Simulation summary

| formula | symmetry | system | functional | result | lab value |
|---|---|---|---|---|---|
| YCuSe2 | P3m1 | - | DD-r2SCANH with spin-orbit coupling | computed Eg 1.99 eV | - |
| sperrylite (PtAs2) | - | - | DFT-PBE | formation energy per atom -0.52 eV/atom | formation enthalpy -176 kJ/mol (give or take 0.051, at 298 K, from decomposition pressures by torsion effusion) |
| Sr4Bi3 | I-43d | - | DFT-PBE | ρ 6.09 g/cc; formation energy with respect to competing phases -7 meV atom⁻¹; cohesive energy 2.90 eV/atom; density of states at the Fermi level 0.85 per eV per atom | - |
| KAsO2 | Pbcm | - | r2SCAN+rVV10 | ρ 3.50 g/cc; formation energy with respect to competing phases -53 meV atom⁻¹; cohesive energy 4.13 eV/atom | - |
| CeRhCu | Pnma | - | the free ion's multiplets | effective paramagnetic moment μ_eff of the isolated f-electron ion at 300 K 2.6 μ_B | - |
| Sr2H3 | P63/mmc | - | DFT (r2SCAN) | V/N 17.0 Å³/atom | - |
| zinc-blende CdTe | F-43m | - | DFT (r2SCAN) | V/N 35.2 Å³/atom | volume 34.01 Å³/atom (diffraction) |
| orthorhombic CsH2AsO4 | - | - | DFT (r2SCAN) | computed Eg 4.87 eV | - |
| BaHf(BO3)2 | R-3c | - | hybrid DFT (HSE06) | formation energy per atom -3.09 eV/atom | - |
| CuFe3O6 | C2 | - | DFT (r2SCAN) | maximum local magnetic moment 3.70 μ_B; saturation magnetic polarisation Js 0.11 T; energetic preference for ferromagnetism over the lowest-lying alternative ordering -226 meV per magnetic atom | - |
| KBrF4 | P4/mmm | - | PBE0 | formation energy per atom -1.61 eV/atom | KBrF4 (I4/mcm): formation enthalpy -967.4 kJ/mol (quoted from Shagalov's 2010 dissertation) |
| ZnIn2S4 | Cmmm | - | DFT-PBE | magnetic moment per atom 0.00 μB per atom | - |
| FeNiH | P4/mmm | - | DFT (r2SCAN) | ρ 7.83 g/cc; formation energy with respect to competing phases 80 meV atom⁻¹; cohesive energy 3.87 eV/atom; density of states at the Fermi level 0.29 per eV per atom | - |
| Ta2ZnAl3 | R-3m | - | DFT (r2SCAN) | V/N 15.2 Å³/atom | - |
| SrLa2FeCrO7 | P42nm | - | r2SCAN+U | formation energy per atom -3.03 eV/atom | - |
| Ta3Co2B3 | Cmcm | - | DFT-PBE | magnetic moment per atom 0.00 μB per atom | - |
| RbCdHfF7 | Cmcm | - | DFT (r2SCAN) | computed Eg 6.02 eV | - |
| AuTaCl7 | P1 | - | r2SCAN+D4 | ρ 4.15 g/cc; formation energy with respect to competing phases 19 meV atom⁻¹ | - |
| K2ClF | R-3m | - | DFT (r2SCAN) | r2SCAN electronic dielectric constant 2.18 | - |
| NaLiS | P4/nmm | - | HSEsol | V/N 17.1 Å³/atom | - |
| Mn2OSe | P-4m2 | - | hybrid DFT (HSE06) | V/N 17.8 Å³/atom | - |
| LiFe2F6 | P42nm | - | r2SCAN+U | specific energy as a positive electrode material in lithium cells 444 Wh/kg | - |
| As2PoTe2 | P21/c | - | r2SCAN+rVV10 | ρ 6.50 g/cc; formation energy with respect to competing phases 45 meV atom⁻¹; cohesive energy 2.68 eV/atom | - |
| Cs3Rb4K2As3 | P-3m1 | - | r2SCAN+rVV10 | ρ 3.94 g/cc; formation energy with respect to competing phases 2 meV atom⁻¹; cohesive energy 1.84 eV/atom | - |
| BaAgTiRuO6 | P4mm | - | DFT (r2SCAN) | V/N 12.4 Å³/atom | - |
| WF3 | R-3c | - | r2SCAN+U | V/N 14.3 Å³/atom | - |
| Pd4HgZn2Sn | P4/mmm | - | DFT (r2SCAN) | V/N 15.9 Å³/atom | - |
| FeTiSiO5 | Cc | - | r2SCAN+U | magnetic moment per atom 0.00 μB per atom | - |
| ZrIrSi | Pnma | no spin | DFT-PBE | ρ 10.63 g/cc; cohesive energy 7.16 eV/atom; density of states at the Fermi level 0.63 per eV per atom | - |
| monoclinic WP2 | - | - | DFT (r2SCAN) | O2 mass uptake (step 1) 21.7 % | - |
| Zn3MoN4 | Pmn21 | - | DFT (r2SCAN) | ρ 5.97 g/cc; formation energy with respect to competing phases -128 meV atom⁻¹; cohesive energy 4.01 eV/atom | - |
| AuRhO2 | R-3m | - | DFT (r2SCAN) | V/N 12.7 Å³/atom | - |